LaAgPt2Tl2 (space group #66) by DFT (PBEsol) => E_form -0.23 eV atom⁻¹
SrGa3Si (space group I4mm) by DFT (PBEsol) => C44 49.02 GPa, ħω_p (directional average) 5.186 eV, ħω_p,ab 6.087 eV, bare c-axis plasma frequency ωp,c 2.566 eV, directionally averaged resistivity–mean free path product 18.93 10⁻¹⁶ Ω m², ρ0λ within the basal plane 14.33 10⁻¹⁶ Ω m²
Al5C3N (space group P63mc) by r2SCAN meta-GGA => cell length a 3.289 Å, unit-cell edge length c 21.68 Å, density ρ 3.023 g/cc, average nearest-neighbor distance ⟨dNN⟩ 1.922 Å, d_min(Al–first shell) 1.841 Å, longest center-to-vertex distance in the Al coordination polyhedron 2.136 Å; vs measured: a = 3.285, c = 21.65 Å (E9_4), density = 3.039 g/cm³ (X-ray density, X-ray diffraction)
ZrPtSSe3 (space group #6) by OFR2 => mh* (harmonic average over directions) 0.529 m0
ScTiFe4 (space group #216) by DFT (PBEsol) (remark: doubtful) => B0 159 GPa
HfSn3O8 (space group #115), -1.5% uniaxial strain along [001], other dimensions held by r2SCAN meta-GGA => average nearest-neighbor distance ⟨dNN⟩ 2.046 Å, d_min(Hf–first shell) 2.058 Å, longest center-to-vertex distance in the Hf coordination polyhedron 2.124 Å
AtI3 (space group #36) by r2SCAN+D3(BJ) (remark: without LO-TO splitting) => highest optical phonon frequency at Γ 142 cm^-1
Mo2P3 (space group P-6m2) by PET-MAD-S 1.6 (machine-learned potential) => average volume per atom 15.4 Å³/atom
Fe2Co (space group #227), on the lattice of Fe2Pd by DFT (PBEsol) => electronic density of states near the Fermi level (within about 0.2 eV) 1.423 states/eV per atom, degree of spin polarisation around EF -54.96 %, largest atomic spin magnetic moment 2.117 Bohr magnetons
Y2PtAl3 (space group #166) by r2SCAN meta-GGA => ρ(300 K) 23.5 uOhm cm
Na2ThBrCl5 (space group #8) by r2SCAN+D3(BJ) => largest normal-mode wavenumber at the simulation cell's Brillouin-zone center 284.1 cm^-1, ΔH_mix relative to Na2ThBr6 (P-31m) and Na2ThCl6 (P-31m) 1.238 meV atom⁻¹
Rb2VI3F (space group #71), on the lattice of K2VI3F by DFT (PBEsol) => magnetic moment 0.43 Bohr magnetons per atom
SrAg6F8 (space group R-3) by DFT (PBEsol) => average volume per atom 15.3 Å³/atom
NaAlSe2O8 (space group C2/m) by SevenNet-0 (machine-learned potential) => minimum optical phonon frequency ω_min at the Γ point (imaginary modes negative) 70.72 cm^-1
AgCuZnGeTe4 (space group #82) by LDA+SOC => electronic density of states near the Fermi level (within about 0.2 eV) 0.122 states/eV per atom
La4Y2O9 (space group P3m1) by DFT (PBEsol) => Voigt–Reuss–Hill shear modulus 40.09 GPa, Young's modulus (Voigt–Reuss–Hill average) 109.1 GPa, C11 218.4 GPa, C12 141.2 GPa, C13 89.69 GPa
ZnGeAs2 (space group #33) by r2SCAN meta-GGA => average volume per atom 22.5 Å³/atom; vs measured: ZnGeAs2 (I-42d): volume = 22.40 Å³/atom (diffraction)
Sr3CaMg6Ga2 (space group #160) by PET-OMat-S (machine-learned potential) => E_form -0.15 eV atom⁻¹
In4GaPAs4 (space group #44), -0.8% uniaxial strain along [010] by r2SCAN meta-GGA => energy difference ΔE with respect to the unstrained lattice 0.472 meV atom⁻¹, uniaxial stress (+ tensile, − compressive) -0.710 GPa
Mo3S5Te (space group #8) by HSE12 => calculated bandgap energy 1.47 eV
MgRh2B2 (space group #139) by HISS+SOC => calculated bandgap energy 0.00 eV
Sr2ZnO2Br2 (space group #12) by r2SCAN+D3(BJ)-ATM (remark: without LO-TO splitting) => highest optical phonon frequency at Γ 700 cm^-1
La4Al4SeS (space group #12) by r2SCAN meta-GGA (remark: without LO-TO splitting) => highest optical phonon frequency at Γ 408 cm^-1
magnesite (MgCO3) (space group R-3c), at 15 GPa by DFT (PBEsol) => B0 181 GPa; vs measured: MgCO3 (calcite-type rhombohedral, R-3c): bulk modulus = 111 GPa (single crystal, single-crystal XRD under pressure)
RbAu3Se2 (space group P-3m1) by r2SCAN meta-GGA => calculated smallest valence-to-conduction band gap at the same k-point 2.206 eV
TaWV4 (space group #65) by DFT (PBEsol) => average volume per atom 14.1 Å³/atom
AlGaB2Sb3As (space group Pm) by r2SCAN meta-GGA (remark: doubtful: the gap is so narrow that the bands may be inverted) => effective mass of electrons 0.26 m0
BaPdSi3 (space group I4mm) by DFT (PBEsol) => average volume per atom 19.3 Å³/atom
InGa3BBi5 (space group #160) by rMS-RPBEl => electronic density of states near the Fermi level (within about 0.2 eV) 0.165 states/eV per atom
LiScAlBiO6 (space group #146), -1.5% uniaxial strain along [1-100] by r2SCAN meta-GGA => average volume per atom 10.9 Å³/atom
MgZr2C (space group #166) by PBEsol+SOC => electronic density of states near the Fermi level (within about 0.2 eV) 0.429 states/eV per atom, mean Fermi speed 3.387 10⁵ m/s
SnNbAsO6 (space group #149) by DFT (PBEsol) => E_form -1.81 eV atom⁻¹